{"formula": "CSi3", "sg": "Fmm2, No. 42", "xc": "PET-MAD-S 1.6 (machine-learned potential)", "average volume per atom [Å³/atom]": 15.2}
{"formula": "NiPdGe2Co4O8", "sg": "C2/m, No. 12", "xc": "MACE-MPA-0 (machine-learned potential)", "shear modulus (VRH average) [GPa]": 61.03, "aggregate Young's modulus Y (VRH) [GPa]": 161.7}
{"formula": "wurtzite GaN", "sg": "P6_3mc, No. 186", "xc": "PBEsol", "remark": "without LO-TO splitting", "maximum zone-center phonon frequency (no LO-TO splitting) [cm^-1]": 678, "measured": "highest zone-centre phonon = 692 cm⁻¹ (300 K, inelastic x-ray scattering)"}
{"formula": "Mg2HgSeTe2", "sg": "I-4m2", "case": "+3.6% biaxial strain in the (001) plane", "xc": "PBEsol", "cell parameter a [Å]": 4.667, "length of lattice vector c [Å]": 17.29, "ρ_calc [g/cm³]": 5.144, "average nearest-neighbor distance ⟨d_NN⟩ [Å]": 2.713, "shortest Hg–neighbor distance in the first coordination shell [Å]": 2.828, "maximum first-shell bond length around mercury [Å]": 2.828}
{"formula": "6H-CdI2", "sg": "P3m1", "xc": "rVV10", "ρ_calc [g/cm³]": 5.549, "average nearest-neighbor distance ⟨d_NN⟩ [Å]": 3.043, "cell parameter a [Å]": 4.311, "length of lattice vector c [Å]": 20.42, "minimum Cd–neighbor distance d_min [Å]": 3.042, "measured": "CdI2 (CdI2 type, P-3m1): density = 5.679 g/cm³ (X-ray density)"}
{"formula": "SnGeTi2O8", "sg": "P3, No. 143", "case": "at a pressure of 1.5 GPa", "xc": "PBEsol+U", "computed direct band gap [eV]": 3.694}
{"formula": "Pb3Se2Te", "sg": "Immm, No. 71", "xc": "HSE06", "computed direct band gap [eV]": 0.885}
{"formula": "cubic SrRuO3", "sg": "Pm-3m", "xc": "PBEsol", "average volume per atom [Å³/atom]": 12.0, "measured": "SrRuO3 (Pnma): volume = 12.08 Å³/atom (diffraction)"}
{"formula": "β-TaNO", "case": "uniaxial [100] strain of +1.5%", "xc": "PBEsol", "computed E_g [eV]": 1.95, "measured": "unstrained TaNO (P21/c): band gap = 2.5 eV"}
{"formula": "CaMnF4", "sg": "I4/mcm, No. 140", "xc": "r²SCAN", "net spin moment [Bohr magnetons per atom]": 0.00}
{"formula": "Co2AgCu2", "sg": "R-3m, No. 166", "xc": "EAM (force field)", "lowest optical-branch frequency at the BZ center (negative for an imaginary mode) [cm^-1]": 44.64}
{"formula": "CaY2CrO6", "sg": "R-3", "case": "-3% biaxial strain in the (0001) plane", "xc": "PBE", "average DOS within approximately ±0.2 eV of the Fermi level [states/eV per atom]": 0.561, "spin polarisation near the Fermi level [%]": 100, "largest on-site spin moment [μ_B]": 1.757}
{"formula": "CoCr2O4 spinel", "xc": "LDA", "largest on-site spin moment [μ_B]": 2.649}
{"formula": "Zr3NbTi4Si8", "sg": "Pmm2, No. 25", "case": "biaxially strained by +2.4% in the (010) plane, cell otherwise fixed", "xc": "PBE", "average DOS within approximately ±0.4 eV of the Fermi level [states/eV per atom]": 0.614, "strain energy per atom [meV/atom]": 13.06, "mean in-plane stress σ_∥ (positive = tensile) [GPa]": 5.357}
{"formula": "ZrCl4", "sg": "P2/c, No. 13", "case": "uniaxial [100] strain of -1%", "xc": "PBE+D3(BJ)", "remark": "doubtful", "directionally averaged hole effective mass (harmonic mean) [m0]": 1.856}
{"formula": "Ti3S4Se2", "case": "sheet", "xc": "PBEsol", "workfunction [eV]": 5.58}